Simulation summary

Q: What does r²SCANh give for Y3TaO7 (C2221, orthorhombic)?
A: The atomic volume is 13.2 A^3/atom.
Measurements on it find a volume of 13.17 Å³/atom (diffraction).

Q: What does r²SCAN give for K5Ni2O6 (C2/m, monoclinic)?
A: The atomic volume is 16.8 A^3/atom.

Q: What does r²SCAN give for BeSiN2 (P3m1, trigonal)?
A: The atomic volume is 8.4 A^3/atom.
In the lab, BeSiN2 (Pna21) shows a volume of 8.36 Å³/atom (diffraction).

Task: estimate the r²SCAN+rVV10 result for CsCr2F6 (P212121, orthorhombic).
Answer: atomic volume 15.1 A^3/atom

Task: estimate the r²SCAN+U result for Au3Cr2F12 (P-31m, trigonal).
Answer: atomic volume 21.6 A^3/atom

Q: What does r²SCAN give for Li3WO3F3 (Cm, monoclinic)?
A: The atomic volume is 10.9 A^3/atom.

Q: What does HSEsol give for SrCa3S4 (R-3m, rhombohedral)?
A: The atomic volume is 23.5 A^3/atom.

Task: estimate the PBEsol result for Cs3OCl (I4/mcm, tetragonal).
Answer: atomic volume 34.6 A^3/atom
Measurements on Cs3OCl (Pnma) find a volume of 34.30 Å³/atom (diffraction).

Task: estimate the r²SCAN result for Gd3TlN (Pm-3m).
Answer: atomic volume 23.1 A^3/atom

Q: What does PBE give for Li2Ce2Bi3 (R-3m, rhombohedral)?
A: The atomic volume is 30.3 A^3/atom.

Q: What does r²SCAN+U give for Li2MoF5 (C2/m)?
A: The atomic volume is 11.8 A^3/atom.

Task: estimate the PBE result for SbOF (C222, orthorhombic).
Answer: atomic volume 14.7 A^3/atom
In the lab, SbOF (Pnma) shows a volume of 16.62 Å³/atom (diffraction).

Q: What does r²SCAN+rVV10 give for CsSbS2 (P21/c, monoclinic)?
A: The atomic volume is 32.1 A^3/atom.
Experiment gives CsSbS2 (P21/c) a volume of 32.64 Å³/atom (diffraction).

Task: estimate the r²SCAN+rVV10 result for Ca2H3Br (P-3m1, trigonal).
Answer: atomic volume 14.8 A^3/atom

Q: What does r²SCAN give for ThMn3CoB (P6/mmm, hexagonal)?
A: The atomic volume is 14.6 A^3/atom.

Task: estimate the r²SCAN result for Ni2FeO4 (Fd-3m).
Answer: atomic volume 9.8 A^3/atom